{"formula": "Sc6Ru8Ir8Si7", "sg": "Fm-3m", "xc": "r2SCAN", "atomic volume [Å3/atom]": 15}
{"formula": "Sc2SnTe5", "sg": "I4/mmm, No. 139", "xc": "r²SCAN+rVV10", "magnetic moment per atom [μB per atom]": 0.0}
{"formula": "Cu2FeSc2RhO7", "sg": "R3m", "xc": "r²SCAN+U, by a search for non-collinear orders", "net magnetic moment (non-collinear calculation) [μB per formula unit]": 0.00}
{"formula": "half-Heusler MnIrSb", "xc": "r2SCAN", "ρ_calc [g/cc]": 10.71, "energy of cohesion [eV per atom]": 4.67, "DOS at the Fermi level [per eV per atom]": 0.521}
{"formula": "TiSi3", "sg": "Pmma, No. 51", "xc": "r2SCAN", "magnetic moment per atom [μB per atom]": 0.0}
{"formula": "layered LiCrO2", "sg": "R-3m", "xc": "HSE06", "bulk modulus K at the HSE06 level [GPa]": 141, "elastic shear modulus μ at the HSE06 level [GPa]": 86, "Young's modulus E from the HSE06 hybrid functional [GPa]": 214, "lab value": "bulk modulus 161 GPa (powder, 300 K, synchrotron X-ray diffraction in a diamond anvil cell with neon)"}
{"formula": "CsZr3F13", "sg": "R-3m, No. 166", "xc": "r²SCAN+rVV10", "atomic volume [Å3/atom]": 15}
{"formula": "Ag2Zn3SiAs4", "sg": "I-42m, No. 121", "xc": "r²SCAN+rVV10", "atomic volume [Å3/atom]": 20}
{"formula": "CuMoTe2S6", "sg": "P2, No. 3", "xc": "r²SCAN+rVV10", "ρ_calc [g/cc]": 3.74, "decomposition energy ΔE_d (compound minus competing phases) [meV per atom]": 179, "energy of cohesion [eV per atom]": 3.54, "DOS at the Fermi level [per eV per atom]": 0.40}
{"formula": "BaBe(CO3)2", "sg": "I-42d, No. 122", "xc": "HSE06", "formation energy [eV per atom]": -2.2}
{"formula": "Li5CaF7", "sg": "Cmcm, No. 63", "xc": "r2SCAN", "atomic volume [Å3/atom]": 9}
{"formula": "rock-salt SnSe", "sg": "Fm-3m", "xc": "HSE06", "remark": "without spin-orbit coupling", "theoretical band gap E_g [eV]": 0.0, "lab value": "SnSe (Pnma): band gap 0.9 eV (indirect)"}
{"formula": "orthorhombic tin monosulfide", "sg": "Pnma, No. 62", "xc": "r²SCAN+rVV10", "bulk modulus K [GPa]": 33, "lab value": "bulk modulus 36.6 GPa (synchrotron powder XRD under pressure)"}
{"formula": "Lu2NiO5", "sg": "P-1, No. 2", "xc": "r²SCAN+U", "maximum local moment m_max [Bohr magnetons]": 1.27, "volume magnetization μ_0M [T]": 0.00, "energy of the lowest non-ferromagnetic order relative to the ferromagnetic state [meV per magnetic atom]": -18}
{"formula": "SrGePN3", "sg": "P2_1, No. 4", "xc": "r2SCAN", "theoretical smallest valence-to-conduction band separation at the same k-point [eV]": 2.80}
{"formula": "Al2ZrO5", "sg": "Pmmn, No. 59", "xc": "r2SCAN", "magnetic moment per atom [μB per atom]": 0.0}
{"formula": "CoSnF4", "sg": "P2/c, No. 13", "xc": "r²SCAN+U+rVV10", "maximum local moment m_max [Bohr magnetons]": 2.64, "volume magnetization μ_0M [T]": 0.00, "energy of the lowest non-ferromagnetic order relative to the ferromagnetic state [meV per magnetic atom]": -7}
{"formula": "Cs8O(N3)3(SeO4)F", "sg": "P1", "xc": "r²SCAN+rVV10", "atomic volume [Å3/atom]": 23}
{"formula": "MoPdAg2", "sg": "P2_1/m, No. 11", "xc": "r2SCAN", "atomic volume [Å3/atom]": 16}
{"formula": "Co2Pd3", "sg": "P4_132, No. 213", "xc": "r2SCAN", "atomic volume [Å3/atom]": 14}
{"formula": "Mg3Ga2O4", "sg": "C2/m", "xc": "r2SCAN", "ρ_calc [g/cc]": 4.53, "decomposition energy ΔE_d (compound minus competing phases) [meV per atom]": 62, "energy of cohesion [eV per atom]": 4.78, "DOS at the Fermi level [per eV per atom]": 0.03}
{"formula": "Mg4(BH4)(BO3)2F", "sg": "C2, No. 5", "xc": "HSE06", "theoretical smallest valence-to-conduction band separation at the same k-point [eV]": 6.90}
{"formula": "TiWF6", "sg": "P-1, No. 2", "xc": "r²SCAN+U", "atomic volume [Å3/atom]": 14}
{"formula": "Sb4As2Te3", "sg": "P-3m1", "xc": "r²SCAN+rVV10", "formation energy [eV per atom]": 0.0}
{"formula": "larnite (dicalcium silicate)", "case": "(100) surface", "xc": "r2SCAN", "γ_surf [J/m²]": 0.9}
{"formula": "TiO(CO3)", "sg": "P2_12_12_1, No. 19", "xc": "r²SCAN+rVV10", "atomic volume [Å3/atom]": 11}
{"formula": "cubic antiperovskite Ca3AsN", "xc": "HSE06", "theoretical band gap E_g [eV]": 1.5}
{"formula": "CeReRuB6", "sg": "Imm2, No. 44", "case": "(110) surface", "xc": "r2SCAN", "electron work function [eV]": 3.6}
{"formula": "Ag2ZnCoS3", "sg": "Pm", "xc": "r²SCAN+rVV10", "formation energy [eV per atom]": -0.4}
{"formula": "Ag4ZnS3", "sg": "Pm, No. 6", "xc": "r²SCAN+rVV10", "magnetic moment per atom [μB per atom]": 0.0}
{"formula": "K7Mg3Os2Ta2O12F9", "sg": "P4/nmm, No. 129", "xc": "r²SCAN+rVV10", "magnetic moment per atom [μB per atom]": 0.0}
{"formula": "Cr3N2", "sg": "I4/mmm, No. 139", "case": "(001) surface", "xc": "r²SCAN+rVV10", "γ_surf [J/m²]": 2.1}